formula  space group  theory  remark  bulk modulus B0 [GPa]  experimental value
InBP2  P3m1, No. 156  PET-OMAD-S (machine-learned potential)  -  89  -
MnCoNi6  Pmm2, No. 25  MEAM (force field)  -  187  -
bismuth vanadium tetraoxide (BiVO4)  P2/m, No. 10  MACE-MPA-0 (machine-learned potential)  doubtful: it relaxed to a cell whose proportions differ from the given one's by over 8%  164  BiVO4 (C2/c): bulk modulus = 150 GPa
rutile-type zirconium(IV) oxide  -  DFT (PBE)  -  196  ZrO2 (ZrO2 type, 7-coordinated, P21/c): bulk modulus = 210 GPa
TiSiN2O  Cm, No. 8  SevenNet-0 (machine-learned potential)  -  122  -
rutile TiO2  P42/mnm  PET-MAD-S 1.6 (machine-learned potential)  -  217  bulk modulus = 216 GPa (rutile)
CdSc2O4  Fd-3m, No. 227  DFT (PBEsol)  -  153  -
Mn3FeCo12  P4/mmm, No. 123  PET-OMat-S (machine-learned potential)  -  150  -
MgGeN2  R-3m  vdW-DF-C09  -  185  -
bcc elemental tantalum  -  RPBE  -  188  bulk modulus = 196.3 GPa
Ga6AlP3As4  R3m, No. 160  GFN1-xTB (tight binding)  -  62  -
sperrylite (platinum diarsenide)  -  SevenNet-0 (machine-learned potential)  -  133  bulk modulus = 224 GPa (cubic pyrite, powder, synchrotron X-ray diffraction in diamond anvil cell)
Ti2NbW3Al10  P4mm  PET-OMAD-S (machine-learned potential)  -  139  -
CsRbSCl6  P42/mmc, No. 131  PET-MAD-S 1.6 (machine-learned potential)  -  13  -
CdBeSSe  Pmm2, No. 25  PET-MAD-S 1.6 (machine-learned potential)  -  68  -
2H beta-gallium monoselenide  -  DFT (LDA)  -  36  GaSe (P-6m2): bulk modulus = 34 GPa (give or take 2, by compression)
Mn2ZnHgSb4  P-3m1, No. 164  MACE-MPA-0 (machine-learned potential)  not the ground state  41  -
Si8C7Ge  Pm, No. 6  PET-OMAD-S (machine-learned potential)  -  184  -
Ti  Fm-3m  AM05  -  113  Ti (α, P63/mmc): bulk modulus = 108.4 GPa
W2IrNi  Pmmm, No. 47  SevenNet-l3i5 (machine-learned potential)  doubtful: it relaxed to a cell whose proportions differ from the given one's by over 8%  319  -
HfZrN2  C2/m, No. 12  PET-OMAD-S (machine-learned potential)  -  256  -
L12 LuGa3  -  DFT (r2SCAN)  -  82  -
Zr3Al  Pm-3n, No. 223  DFT (PBEsol)  -  106  -
PbSi2CGe2  P3m1  DFT (PBE)  -  56  -
AgCuAl2  P2/m, No. 10  EAM (force field)  doubtful: it relaxed to a cell whose proportions differ from the given one's by over 8%  121  -
Ti2VCN2  P-3m1, No. 164  PET-OMat-S (machine-learned potential)  -  271  -
In2BNAs2  P3m1, No. 156  PET-MAD-S 1.6 (machine-learned potential)  -  81  -
In2PAs  R-3m, No. 166  PET-OMat-S (machine-learned potential)  -  60  -
InGaAl2O6  R3, No. 146  SevenNet-l3i5 (machine-learned potential)  -  194  -
PbSrSn2O6  P4/mmm, No. 123  SevenNet-0 (machine-learned potential)  -  144  -
Li2NbVO6  R3  SevenNet-l3i5 (machine-learned potential)  -  73  -
WSeTe  P-6m2, No. 187  r²SCAN+D3(BJ)  -  48  -